DFT results

* MoPb2S4Se2 (space group P-3m1): r2SCAN+rVV10 mean atomic volume 23.7 Å3/atom
* calcium indate (CaIn2O4) (space group Fd-3m, #227): HSE06 E_f -2.09 eV/atom
* SrMg2P2O8 (space group P-3, #147): mBJ calculated E_g^dir 8.093 eV
* NiCu (space group P3m1, #156), pressure: 8 GPa: PBEsol DOS near E_F (about ±0.2 eV) 1.116 states/eV per atom, mean magnitude of the group velocity on the Fermi surface 2.536 10⁵ m/s, spin polarisation near the Fermi level -59.00 %, max. atomic spin moment m_s 0.398 μB
* VWMn4 (space group P-3m1): r2SCAN calculated band gap E_g 0.00 eV
* CdSn5Te6 (space group C2/m, #12): MACE-MPA-0 (machine-learned potential) (remark: without LO-TO splitting) highest Γ-point phonon frequency 118 1/cm
* Rh2CoAs (space group I4/mmm, #139): HSE06 lowest Γ-point phonon frequency excluding acoustic modes (imaginary reported as negative) 59.63 1/cm
* ZnGa2S2TeSe (space group P1, #1), under uniaxial strain of -0.8% in the [001] direction: HSE06 calculated E_g^dir 2.497 eV, median photon energy of the optical transitions 6.325 eV, strain energy 0.419 meV/atom, axial stress under uniaxial loading (tensile positive) -0.615 GPa
* Sn3GeSe8 (space group P-3m1, #164): rev-vdW-DF2 mean atomic volume 25.4 Å3/atom
* SrPtSb2O6 (space group R3, #146): LDA calculated E_g^dir 1.241 eV
* Mg4Sn3S7 (space group Imm2, #44): HSE06 calculated band gap E_g 0.61 eV
* C6H18Br2N2Pd (space group C2/m, #12): HSE12s calculated E_g^dir 3.818 eV
* WMo2Te6 (space group P-6m2, #187): rev-vdW-DF2 calculated band gap E_g 0.78 eV
* Pd4Cu5 (space group Immm, #71): EAM (force field) K_0 145 GPa
* SnReS4 (space group C2/m, #12), pressure: 2 GPa: r2SCAN+rVV10 (remark: doubtful: the run may have ended in a false, metastable or unconverged electronic or spin state) unit-cell parameter a 12.37 Å, lattice parameter b 3.381 Å, lattice constant c 6.432 Å, crystallographic density D_x 6.107 g cm⁻³, mean distance to the closest neighbouring atom 2.410 Å, shortest bond length from Re to its first coordination sphere 2.356 Å
* Hf3TiSe5Te3 (space group P3m1, #156), under uniaxial strain of +1.6% in the [1-100] direction: HSE06+D3(BJ) calculated band gap E_g 0.00 eV
* nitronium nitrate (nitrogen pentoxide): r2SCAN+D4 mean atomic volume 11.3 Å3/atom [measured: volume = 11.89 Å³/atom (diffraction)]
* SmCuGe (space group P4/nmm, #129): PBEsol (remark: not the ground state) DOS near E_F (about ±0.2 eV) 3.519 states/eV per atom, spin polarisation near the Fermi level 86.73 %, max. atomic spin moment m_s 5.540 μB
* Pb7SiC4 (space group P3m1, #156), pressure: 4 GPa: MS-PBEl DOS near E_F (about ±0.4 eV) 0.307 states/eV per atom
* Ti2Mo5 (space group R-3m, #166): EAM (force field) K_0 197 GPa
* LaYO2Te (space group I4mm), -2.4% biaxial strain in the (001) plane: HSE06 electron band mass 2.87 m_0
* InSc3STe5 (space group Cm, #8): BEEF-vdW directional harmonic mean hole mass ⟨1/m_h*⟩⁻¹ 0.539 m_0
* calcium sulfite (CaSO3) (space group P21/c, #14): PBEsol mean atomic volume 13.0 Å3/atom
* Mo3WO12 (space group Cm, #8): SOGGA11 calculated E_g^dir 1.898 eV